DFT results

At the DFT-r2SCAN level, monoclinic FrTi3O6 (P21/m, No. 11) shows a formation enthalpy of -3.08 eV atom⁻¹. According to DFT-HSE06, orthorhombic Ca5Sn2As6 (Pbam, No. 55) has a calculated VBM–CBM gap of 0.80 eV. At the DFT-r2SCAN level, orthorhombic Ni5Pt3 (Cmmm, No. 65) shows a formation enthalpy of -0.10 eV atom⁻¹. At the r2SCANh level, CuPt-type In0.5Ga0.5P shows a volume of 22.8 A^3/atom. At the r2SCAN+rVV10 level, monoclinic Ta3O6N (Cc, No. 9) shows a K0 of 183 GPa. According to PET-MAD, by classical dynamics at 300 K, Zn5InTe6 (R3m) (temperature: 640) has a linear thermal expansion coefficient at 300 K from molecular dynamics with a universal interatomic potential of 12.3 ppm/K. At the r2SCAN+rVV10 level, Na5O2(OH) (Cmc21) shows a K0 of 39 GPa. According to DFT-r2SCAN, the (1 1 1) surface of CsCl-type YZn has a vacuum work function of 3.21 eV. According to DFT-r2SCAN, triclinic Ga5Cr(BO3)6 (P-1, No. 2) has a K0 of 215 GPa. At the DFT-r2SCAN level, orthorhombic YZrNbO6 (Pban, No. 50) shows a net magnetization of 0.00 μB per atom. According to r2SCAN+rVV10, GdIn17Ga18As36 (P-4m2) has a rigidity modulus of 33 GPa and a Young's modulus of elasticity of 84 GPa. According to PBE0, beta-YPS has a volume of 13.0 A^3/atom. When Y2Si2O7 (C2/m) is measured, the volume is 12.92 Å³/atom (280 K, diffraction). According to r2SCAN+rVV10, hexagonal AcSc14Te15 (P63/mcm, No. 193) has a density ρ of 5.83 g cm⁻³, an E_compound − E_competing phases of 37 meV per atom, an atomisation energy per atom of 4.67 eV atom⁻¹ and an electronic DOS g(EF) of 0.69 per eV per atom. According to r2SCAN+rVV10, monoclinic Rh2RuS4 (C2/m, No. 12) has a formation enthalpy of -0.56 eV atom⁻¹. At the DFT-HSE06 level, orthorhombic GaB2N3 (Cmc21, No. 36) shows a net magnetization of 0.00 μB per atom. According to DFT-r2SCAN, trigonal Sc3Hf3Hg2PbB8N (P3m1, No. 156) has a volume of 13.1 A^3/atom. According to DFT-r2SCAN, Rb8Zn8Mo12O47(O2) (P1) has a volume of 15.8 A^3/atom. At the the study of doping limits (r2SCAN, against HSE06's band edges) level, tetragonal MgGa2SiAs4 (I-42m, No. 121) shows a depth of the n-type pinning level below the bottom of the conduction band of 0.43 eV and a p-type doping limit above the VBM of 0.56 eV. According to r2SCAN+rVV10, trigonal Li2HgSn2F12 (P312, No. 149) has a net magnetization of 0.00 μB per atom. According to DFT (LDA), hexagonal gold (P63/mmc, No. 194) (compare: elements) has a LDA equilibrium volume of 18.36 A^3/atom and an E_form calculated within the LDA of 0.101 eV atom⁻¹. Experiment gives Au (Fm-3m) a volume of 16.88 Å³/atom (293 K, diffraction). According to DFT-r2SCAN, the (1 3 0) surface of tetragonal triniobium germanide (P42/n, No. 86) has a surface energy γ of 2.20 J/m^2. At the DFT-r2SCAN level, a neutral Co vacancy in MnCoGe (Pnma) shows a total magnetic moment change ΔM upon vacancy formation of -0.46 μ_B. At the DFT-r2SCAN level, trigonal Ca3Ga3Ge3O14 (P321, No. 150) (remark: with most of the surface rearranged) shows a crystal elongation from the Wulff construction of 1, a Wulff shape flatness of 1, a surface area fraction of the dominant form on the equilibrium crystal shape of 79 %, a weighted surface energy of the Wulff shape of 0.76 J/m^2, a formation energy of a 5 nm nanoparticle of -2.203 eV atom⁻¹ and a sphericity Ψ of the equilibrium particle shape of 0.93. At the DFT-r2SCAN level, the (110) surface of cubic SrZrO3 (Pm-3m) (remark: may be polar) shows a surface energy γ of 3.62 J/m^2. At the DFT-r2SCAN level, tetragonal Na2HfGeO5 (P4/nmm, No. 129) shows an electronic dielectric permittivity εel (r2SCAN meta-GGA) of 3.02. At the PBE0 level, triclinic MnAl30GeO48 (P1, No. 1) shows a volume of 8.4 A^3/atom. At the r2SCAN+rVV10 level, the (1 0 1) surface of tetragonal NaMg2InTe4 (I-42m, No. 121) shows a surface energy γ of 0.44 J/m^2. At the DFT-r2SCAN level, the (2 0 -1) surface of monoclinic Pt3InSn5 (C2/m, No. 12) shows a surface energy γ of 0.67 J/m^2. According to DFT-r2SCAN, hexagonal RuIr2 (P63/mmc, No. 194) has a volume of 14.0 A^3/atom. According to DFT-HSE06, monoclinic Si2B2O7 (P21/c, No. 14) has a calculated smallest direct gap of 8.52 eV. At the DFT-r2SCAN level, hexagonal La4Ni17Ru3 (P-62m, No. 189) shows a volume of 14.6 A^3/atom. At the HSE06+D3 level, tetragonal Li2MgSiTe4 (I-4, No. 82) shows a net magnetization of 0.00 μB per atom.